Calculations on Mg$_{5}$ZnO$_{6}$ [#38] with BLYP+D3(BJ) yield an average volume per atom of 11.2 A^3/atom.
Calculations on CdInPS [#160] with SG4 yield an average volume per atom of 25.1 A^3/atom.
With vdW-DF3-opt1, we obtain for Sc$_{2}$FeCuCo$_{4}$C$_{2}$ [#139] an average volume per atom of 10.9 A^3/atom.
With HSE06, we obtain for CdZn3SeS3 [Amm2] an average volume per atom of 22.1 A^3/atom.
With r2SCAN, we obtain for Sr$_{2}$RuGa [#160] an average volume per atom of 33.0 A^3/atom.
Calculations on GaNbO$_{4}$ [#216] with WC yield an average volume per atom of 25.5 A^3/atom. In experiments on GaNbO4 (C2), the volume is 12.59 Å³/atom (diffraction).
Calculations on TiIrCoGe [#119] ([001] axis strained uniaxially by +1%) with PBEsol yield an average volume per atom of 13.2 A^3/atom.
With PBEsol, we obtain for YTaN$_{2}$O [#46] an average volume per atom of 12.2 A^3/atom.
With N12, we obtain for Zr$_{6}$GaSi [#187] an average volume per atom of 19.7 A^3/atom.
Calculations on MgHg$_{2}$Zn$_{3}$Te$_{6}$ [#156] with BLYP+U yield an average volume per atom of 34.9 A^3/atom.
With HSE06, we obtain for AgNi$_{3}$Al$_{4}$ [#65] an average volume per atom of 12.8 A^3/atom.
With MACE-MPA-0+D3(BJ) (machine-learned potential), we obtain for Au$_{3}$TaSSe$_{3}$ [#160] an average volume per atom of 25.6 A^3/atom.
Calculations on SrMgAl4 [P6/mmm] with r2SCAN yield an average volume per atom of 22.4 A^3/atom.
With PBEsol, we obtain for Sr$_{2}$OI$_{2}$ [#72] (biaxial ε$_{∥}$ = +2%, (100) plane) an average volume per atom of 31.0 A^3/atom. When unstrained Sr2OI2 (Ibam) is measured, the volume is 31.09 Å³/atom (173 K, diffraction).
Calculations on ScGaN$_{2}$ [#129] with MACE-MPA-0+D3(BJ) (machine-learned potential) yield an average volume per atom of 10.5 A^3/atom.
With LDA, we obtain for LaYMn2Co2P4 [C222] an average volume per atom of 14.2 A^3/atom.
With PBEsol, we obtain for GaAl$_{2}$P$_{2}$As [#119] an average volume per atom of 21.1 A^3/atom.
With PET-MAD-S 1.6 (machine-learned potential), we obtain for Sc$_{3}$As$_{2}$S [#71] (biaxial ε$_{∥}$ = -3%, (100) plane) an average volume per atom of 18.8 A^3/atom.
With GFN1-xTB (tight binding), we obtain for InAl$_{2}$BAs$_{4}$ [#160] an average volume per atom of 20.6 A^3/atom.
Calculations on Mn$_{2}$Ge [#194] (biaxial ε$_{∥}$ = +1%, (0001) plane) with rev-vdW-DF2 yield an average volume per atom of 12.7 A^3/atom.
Calculations on Sr$_{4}$GeSn [#166] with PBEsol yield an average volume per atom of 38.8 A^3/atom.
Calculations on CdCN2 [I-4m2] with HISS yield an average volume per atom of 16.6 A^3/atom. Experimentally, CdCN2 (R-3m) has a volume of 13.10 Å³/atom (diffraction).
With PET-OMAD-S (machine-learned potential), we obtain for BaCa3Zn4Ge4 [C2/m] an average volume per atom of 22.4 A^3/atom.
Calculations on AgInGeSe$_{4}$ [#82] ([001] axis strained uniaxially by +1.5%) with r²SCAN-L yield an average volume per atom of 27.0 A^3/atom.